Computed values

In the lab, TiB (Pnma) shows a volume of 10.67 Å³/atom (diffraction). Within r2SCAN, TiB (space group P21/m) is found to have an atomic volume of 11 Å3/atom.

Within vdW-DF3-opt2, Sr3InO (space group Pm-3m) is found to have an atomic volume of 27 Å3/atom.